Computed values

| Formula | Space group | System | Functional | Remark | Result | measured |
|---|---|---|---|---|---|---|
| Tl₂NbSe₂ | R3m | - | r²SCAN+rVV10 | - | volumetric mass density 8.64 g/cm³; signed distance to the hull of all other phases (positive above) 40 meV atom⁻¹; atomisation energy per atom 4.03 eV/atom; DOS at EF 0.40 per eV per atom | - |
| Pt2AlGe | P21/c | (101) surface | GGA-PBEsol | - | surface energy 1.51 J m⁻² | - |
| B₁₈C₅N₁₇ | I-4 | - | GGA-PBEsol | - | shear modulus 349 GPa; modulus of elasticity in tension 802 GPa | - |
| SrYScO₄ | Pnma | - | r²SCAN | - | compression modulus 132 GPa | - |
| Sr₃Zn₂As₂S₂ | R-3m | - | r²SCAN+rVV10 | - | compression modulus 59 GPa | - |
| LaAsS (100) | Pnma | - | r²SCAN | - | surface energy 0.68 J m⁻² | - |
| Na3CuNb2Sb2O12 | P-1 | - | HSE | - | calculated direct band gap 1.34 eV | - |
| orthorhombic praseodymium chromite | - | - | r²SCAN+U | 4f levels left out | calculated direct band gap 2.98 eV | band gap = 3.2 eV (powder, diffuse reflectance) |
| Zn₂Ga₂S₅ | P1 | - | HSE | - | calculated direct band gap 3.00 eV; calculated fundamental gap including spin–orbit effects 2.99 eV | - |
| GeSi₂O₆ | P4₂/mnm | - | r²SCAN+rVV10 | - | V/N 8.2 Å³ per atom | - |
| LaPd₅Cu₂ | I4/mmm | - | r²SCAN | - | magnetization M 0.00 μB/atom | - |
| CoNi₄Cu₁₁ | R3m | - | r²SCAN | - | volumetric mass density 9.24 g/cm³; signed distance to the hull of all other phases (positive above) 43 meV atom⁻¹; atomisation energy per atom 4.10 eV/atom; DOS at EF 0.57 per eV per atom | - |
| SmYO2Br2 | Pmma | - | r²SCAN | - | ε_elec from r2SCAN 3.85 | - |
| YHf2B6 | P6/mmm | - | r²SCAN | - | V/N 10.6 Å³ per atom | - |
| GaGeTe (gallium germanium telluride) | P6₃mc | (0001) facet | r²SCAN+D4 | - | surface energy 0.11 J m⁻² | - |
| Ti₂O (dititanium oxide) | Fd-3m | - | r²SCAN | - | shear modulus 32 GPa; modulus of elasticity in tension 90 GPa | - |
| BiZnCl₄ | P4/nnc | neutral Bi monovacancy (V(Bi)), bismuth-rich environment | r²SCAN | - | E_form 2.13 eV | - |
| Nb5Se8 | P63/mmc | - | r²SCAN+rVV10 | - | formation energy per atom -1.05 eV/atom | - |
| Ca₄Sb₆O₁₉ | I23 | - | r²SCAN | - | V/N 13.6 Å³ per atom | - |
| YBi₃O₆ | I-42m | - | r²SCAN+U | - | compression modulus 64 GPa | - |
| NiHf₈Si₄Te₈ | R-3m | - | r²SCAN | - | calculated band-gap energy 0.00 eV | - |
| LiCu₅Mg₃Zn₄Al₄Se₁₆ | P1 | neutral Zn monovacancy (V(Zn)), zinc-rich environment | r²SCAN | - | E_form 0.74 eV | - |
| GeSiO₄ | C2/c | compare: mixture | RPBE against the same mixture relaxed again | - | energy above the competing-phase mixture (RPBE) 24 meV atom⁻¹ | - |
| Ni5Pt3 | Cmmm | (221) surface | RPBE | - | DFT (RPBE) adsorption energy for H* -0.38 eV; DFT (RPBE) adsorption energy for O* 0.41 eV; RPBE adsorption energy of H relative to that of O -0.80 eV | - |